DFT results

chalcopyrite cadmium germanium diarsenide was studied in LDA (remark: doubtful: the k-points may have missed a band edge, or a crossing of bands), where its theoretical widest gap in the density of states around EF equals 0.253 eV and its theoretical electronic gap between occupied and empty levels equals 0.253 eV. Experimentally, it has a band gap of 0.57 eV. Within LDA, a neutral antimony-site vacancy (site 3 of 3) in Al₃GaIn₂Sb₆ (No. 1) (36-atom cell, from the pure elements) (remark: doubtful: it includes the strain energy of another functional's geometry) is found to have a defect formation enthalpy ΔHf of 3.12 eV. MoHfO₅ (No. 6) was studied in r2SCAN, where its formation energy from the elements equals -2.73 eV per atom. SnGe₄C (No. 8) was studied in r2SCAN, where its smallest interatomic separation equals 1.991 angstrom. A titanium-for-antimony substitution (site 2 of 4) in a sheet of In₂Sb₄Se₄Te₅ (1 in 8) was studied in r2SCAN (remark: doubtful), where its WF equals 4.47 eV. A tin-for-scandium substitution in scandium orthoaluminate perovskite (No. 62) (1 in 8) was studied in DD-r2SCANH, where its theoretical widest gap in the density of states around EF equals 3.444 eV, its theoretical electronic gap between occupied and empty levels equals 2.177 eV, its total spin magnetic moment of the cell equals 1 Bohr magnetons and its largest on-site spin moment equals 0.243 Bohr magnetons. Within HSE06, a (110) slab of CuScSe₂ (about 11 Å thick (on the ordered crystal's own axes), with Te for the outermost Se) is found to have an electron affinity χ of 4.08 eV. Al₈Si (No. 139) was studied in r2SCAN, where its a equals 8.445 angstrom and its unit-cell edge length c equals 3.949 angstrom. Within HSE06, HgAg₂SiS₃Se(010) (No. 8) (3.9 Å film) is found to have a valence band maximum below the vacuum level of 6.13 eV. Within HSE06, KCs₂I₃ (No. 164) is found to have a formation energy from the elements of -1.73 eV per atom. Within PET-OMat-S (machine-learned potential), HfTa₄C₅ (tetratantalum hafnium pentacarbide) (No. 87) is found to have an atomic volume of 11.4 Å³ per atom. A tantalum-for-manganese substitution in MnSn₂ (manganese distannide) (No. 140) (1 in 8) was studied in BEEF-vdW (remark: doubtful: it includes the strain energy of another functional's geometry), where its ΔE_sub equals 0.05 eV. BiSnRb (No. 186) was studied in HSE06, where its theoretical electronic gap between occupied and empty levels equals 0.194 eV. A neutral As interstitial in NaBeAs (P63/mmc) (54-atom cell, from the pure elements) was studied in r2SCAN+D3(BJ) (remark: doubtful: it includes the strain energy of another functional's geometry), where its defect formation enthalpy ΔHf equals 1.64 eV. The (100) face of Li₂PtF₆ (lithium hexafluoroplatinate(IV)) (No. 136) (9.3 Å film) was studied in optB86b-vdW (remark: doubtful: it includes the strain energy of another functional's geometry), where its surface formation energy equals 1.34 J/m^2. Within HSE06, AgRbCsSb (No. 11) is found to have a theoretical widest gap in the density of states around EF of 1.716 eV and a theoretical electronic gap between occupied and empty levels of 1.716 eV. Within BEEF-vdW, Co₄NbTi₅(110) (No. 123) (8.3 Å film) is found to have an average DOS within approximately ±0.2 eV of the Fermi level of 0.927 states/eV per atom, a spin polarization P close to the Fermi level of 20.04 % and a largest on-site spin moment of 0.796 Bohr magnetons. A titanium-for-tungsten substitution (site 1 of 2) in ordered W₀.₈Mo₀.₂C (No. 187) (1 in 16) was studied in HSE06, where its ΔE_sub equals 0.38 eV. ZnPd₂Ti (No. 139) was studied in HSE06 (remark: doubtful: the average over energy may be far from the value at the Fermi level itself, and can even change the other way), where its average DOS within approximately ±0.4 eV of the Fermi level equals 0.395 states/eV per atom. ordered Cd₀.₂Zn₀.₈Se₀.₈Te₀.₂(010) (No. 44) (6.2 Å film) was studied in r2SCAN, where its valence band maximum below the vacuum level equals 5.18 eV. Be substituting for Mg in Mg2Cd3HgTe6 (P-4m2) (1 in 8) was studied in r2SCAN, where its a equals 4.618 angstrom, its unit-cell edge length c equals 19.29 angstrom, its average distance from the dopant site to its 4 nearest neighbors equals 2.518 angstrom and its volume change per atom equals -1.583 %. A neutral tellurium-site vacancy (site 2 of 3) in Ti₅Te₈ (No. 12) (26-atom cell) was studied in r2SCAN, where its mean outward relaxation of the nearest neighbours around the defect equals 0.429 angstrom and its maximum host-atom displacement equals 0.507 angstrom. Au substituting for Hg (site 1 of 2) in CdHgSe2 (P1) (1 in 8) was studied in TM, where its theoretical electronic gap between occupied and empty levels equals 0.000 eV. A chlorine-for-selenium substitution in PdK₂Se₂ (No. 12) (1 in 14) was studied in WC, where its theoretical widest gap in the density of states around EF equals 0.525 eV and its theoretical electronic gap between occupied and empty levels equals 0.000 eV.